First-principles data

- orthorhombic calcium metaplumbate: r²SCAN calculated direct band gap 1.22 eV
- MgSr2H6 (P-3m1): rev-vdW-DF2 theoretical density 3.18 g/cm^3
- K2PtAt6 (I4/mmm): HSE06 calculated bandgap 0.06 eV
- Mg2Sb (P-3m1): HSE06 calculated bandgap 0.28 eV
- Ti2CaSrO6 (Ama2): HSE06 cell volume per atom 11.6 Å^3/atom
- TlGeBr3 (R3c): HSE06 calculated bandgap 2.29 eV
- scandium tellurate (Sc2TeO6) (P-31m): r²SCAN formation energy per atom -2.56 eV/atom
- IrLiO3 (R3c), wavelength: 633, thickness: 200: PBEsol, for the best-conducting or the mean polarisation ħω_p of the lowest plasmon (most conductive polarisation or polarisation average) 1.91 eV
- cubic K2PtBr6 (Fm-3m): rev-vdW-DF2 theoretical density 4.62 g/cm^3, energy relative to the most stable decomposition products 6 meV per atom; vs expt.: density 4.66 g/cm³
- OsLuB4 (Cmmm): r²SCAN calculated bandgap 0.00 eV
- β′-ZnAg (Pm-3m): r²SCAN cell volume per atom 15.5 Å^3/atom; vs expt.: volume 15.72 Å³/atom (diffraction)
- LuCuS2 (Pnma): r²SCAN net spin moment 0.00 μB/atom